Simulation summary

With r2SCAN0, we obtain for Mg2Cd4S3Se3 (P3m1) a calculated band gap of 3.0 eV. With PBEsol, we obtain for HfWZr2C4 (Pmmm) (on the lattice of HfWTi2C4) a calculated band gap of 0.0 eV. With HSE06, we obtain for ZrNiCuSi2 (I-4m2) (+1.2% strain applied along the [100] axis) a calculated band gap of 0.0 eV. With PBE0, we obtain for MoCl6 (P-31m) (at 0.5 GPa) a calculated band gap of 2.6 eV. With HSE06, we obtain for VTa (P4/nmm) a calculated band gap of 0.0 eV. With HSE06, we obtain for Ba2AuSb (P4/mmm) (on the lattice of Sr2AuSb) a calculated band gap of 0.0 eV. Calculations on HfSnPt2Se8 (P2/m) with N12-SX yield a calculated band gap of 1.0 eV. With rMS-RPBEl, we obtain for TaVSi4 (Cm) (lattice fixed to that of TaNbSi4) a calculated band gap of 0.0 eV. With HSE06, we obtain for ZrTeH2 (R-3m) a calculated band gap of 0.4 eV. With HSE06, we obtain for BaSrCa2Sb2O (I4mm) (ε_biax = -1.2% in the (001) plane) a calculated band gap of 1.2 eV. With HISS, we obtain for CsAcSe2 (R-3m) a calculated band gap of 3.5 eV. Calculations on CsPbCl3 (I4/mcm) with DD-r2SCANH yield a calculated band gap of 4.1 eV. Calculations on chalcopyrite ZnSnN2 (I-42d) with PBE0 yield a calculated band gap of 1.8 eV. With HSE06, we obtain for NaIn2GaI4 (P2/m) (-1.5% uniaxial strain along [001]) a calculated band gap of 1.9 eV. With r2SCAN, we obtain for MgB2O4 (Cccm) a calculated band gap of 6.6 eV. Calculations on CsNa2CeCl6 (R3) with HSE06 yield a calculated band gap of 4.9 eV. Calculations on SrMgO2 (P4/nmm) (lattice fixed to that of BaMgO2) with B3PW91 yield a calculated band gap of 4.4 eV. Calculations on ZrNb2Mn (Immm) with HSE06 yield a calculated band gap of 0.0 eV. With TASK, we obtain for S (P3221) (+1.5% uniaxial strain along [0001], other dimensions held) a calculated band gap of 2.8 eV. In the lab, unstrained S (orthorhombic, Fddd) shows a band gap of 2.6 eV. Calculations on Ga4Al3NSb6 (R3m) with HSE06 yield a calculated band gap of 0.0 eV. Calculations on CrB-type NbB (Cmcm) (ε_biax = +0.8% in the (001) plane) with r2SCAN+D3(BJ) yield a calculated band gap of 0.0 eV. In the lab, unstrained NbB (Cmcm) shows a band gap of 0 eV (a metal, no gap). Calculations on CsGaAsH (P3m1) with evGW0@r2SCAN yield a calculated band gap of 2.0 eV. With HSE06, we obtain for MgAlB4 (Immm) a calculated band gap of 0.0 eV. In experiments on MgAlB4 (phase not stated), the band gap is 0 eV (a metal, no gap). With GLLB-SC, we obtain for reidite-type HfSiO4 (ε_biax = -2.4% in the (110) plane) a calculated band gap of 8.0 eV. In the lab, unstrained HfSiO4 (amorphous) shows a band gap of 6.0 eV.